Ir3Mo2Zn (space group P4/mmm, no. 123) by r²SCAN → DOS within ~0.2 eV of EF 0.505 states/eV per atom
CaMgTi4O10 (space group Amm2), -0.5% uniaxial strain along [001] by HSE (remark: doubtful) → electron effective mass m* 1.26 mₑ
Ag2In3Y2 (space group C2/m, no. 12) by HSE → formation enthalpy -0.43 eV per atom
Ca2MoO4 (space group Cmce, no. 64), pressurized to 8 GPa by GGA-PBEsol → mean atomic volume 12.0 Å³/atom
Mn3NPt (space group P-4m2, no. 115) by LDA → net magnetization 0.00 μB/atom
MgGeF6 (space group P-31c) by MN12-SX → theoretical min. direct gap 8.548 eV, median optical transition energy 17.97 eV
PbTe5Zn4 (space group I4/mmm, no. 139) by optPBE-vdW → DOS within ~0.2 eV of EF 0.443 states/eV per atom
Au3Zr5 (space group P4/mmm, no. 123) by MACE-MPA-0 (machine-learned potential) → formation enthalpy -0.43 eV per atom
Cu2Si3 (space group P-3m1, no. 164) by PET-OMAD-S (machine-learned potential) → formation enthalpy 0.16 eV per atom
AsBiMg2O6 (space group R3, no. 146) by MACE-MPA-0 (machine-learned potential) → incompressibility 135 GPa
HgBrI (space group Cmc21) by rev-vdW-DF2 → onset of the high-absorption region (α ≥ 10/μm) 2.455 eV, reflectivity R(λ = 589 nm) 24.08 %, RI at 589 nm 2.924, optical extinction coefficient at a wavelength of 589 nm 0.089, RI at 193 nm 1.608, optical extinction coefficient at a wavelength of 193 nm 1.751
Pb4SnS3Se2 (space group I4/mmm), +2% uniaxial strain along [110] by HSE → theoretical energy gap 0.54 eV
Al2CoCuRu2Ti2 (space group P-4m2, no. 115), P-4m2 ordered phase, 33% dissimilar pairs by MACE-MPA-0 (machine-learned potential) → mean atomic volume 13.6 Å³/atom
C3P2Ta5 (space group R-3m, no. 166) by GGA-PBEsol → mean atomic volume 12.7 Å³/atom
stannite-type CdCu2SiTe4, under biaxial strain of +2.4% in the (110) plane by GGA-PBEsol → strain energy 9.380 meV/atom, average in-plane stress (tensile positive) 2.287 GPa
Ta3W (space group Immm, no. 71), applied [100]–[010] shear of +5.4% by MGGAC → DOS within ~0.2 eV of EF 0.868 states/eV per atom, average Fermi velocity 4.998 10⁵ m/s
INdO (space group P4/nmm, no. 129) by rVV10 → mean atomic volume 25.4 Å³/atom
FeLiO6Pb2 (space group I4/m, no. 87) by MACE-MPA-0 (machine-learned potential) → min. optical phonon freq. at Γ (imag. as negative) -183.4 cm-1
BaS6SnSr4 (space group C2/m, no. 12) by sX-LDA → onset of the high-absorption region (α ≥ 10/μm) 3.299 eV, reflectivity R(λ = 589 nm) 18.94 %, RI at 589 nm 2.541, optical extinction coefficient at a wavelength of 589 nm 0.000, RI at 193 nm 1.947, optical extinction coefficient at a wavelength of 193 nm 1.192
MoPtSe3Te (space group Pm, no. 6) by HSE → DOS within ~0.2 eV of EF 0.289 states/eV per atom
Al3N2As (space group Cmc21) by GGA-PBEsol → electron effective mass m* 0.33 mₑ
Ba2Cu2La2S3Se3 (space group Pm, no. 6), under biaxial strain of +3% in the (001) plane by HSE → theoretical min. direct gap 1.939 eV, strain energy 13.91 meV/atom, average in-plane stress (tensile positive) 2.508 GPa
AsGaO3 (space group P4mm, no. 99) by RPA@r2SCAN → formation enthalpy -1.36 eV per atom
Sr3Cu2Fe2O5Se2 (space group I4/mmm) by TASK → DOS within ~0.4 eV of EF 0.145 states/eV per atom, degree of spin polarisation around EF -62.48 %, maximum site-projected spin moment 4.144 Bohr magnetons [lab value: ordered moment 3.6 μB (for Fe, 2 K, neutron powder diffraction)]
Ge2LaOs2 (space group I4/mmm, no. 139) by HSE → theoretical energy gap 0.00 eV
Al2Bi2Li4S5Se3 (space group P1, no. 1), in the Li4Tl2Al2Se3S5 lattice by AM05 → theoretical energy gap 1.24 eV
AlCCr2 (space group R3m, no. 160) by GGA-PBEsol → incompressibility 201 GPa [lab value: AlCCr2 (MAX phase, P63/mmc): bulk modulus 165 GPa]
As2Se3 (space group P-3m1, no. 164) by MACE-MPA-0+D3(BJ) (machine-learned potential) → incompressibility 50 GPa [lab value: As2Se3 (amorphous): bulk modulus 14 GPa]
AsC2Hf4Se (space group P-6m2, no. 187), (0001) biaxial strain, ε∥ = -2.25%, ε⊥ = 0 by v2-sregTM → DOS within ~0.2 eV of EF 0.293 states/eV per atom
WS2 (space group P-6m2), at 1.5 GPa by mTASK → orientationally averaged effective hole mass (harmonic average) 0.825 mₑ [lab value: WS2 (single layer, P63/mmc): hole mass 0.4 m_e (monolayer, film, 110 K, ARPES)]
BiI6KMg (space group P312, no. 149), under biaxial strain of +1% in the (0001) plane by TASK → theoretical min. direct gap 3.877 eV
Cs3FeS4 (space group I4/mmm, no. 139) by GGA-PBEsol (remark: not the ground state) → mean atomic volume 34.0 Å³/atom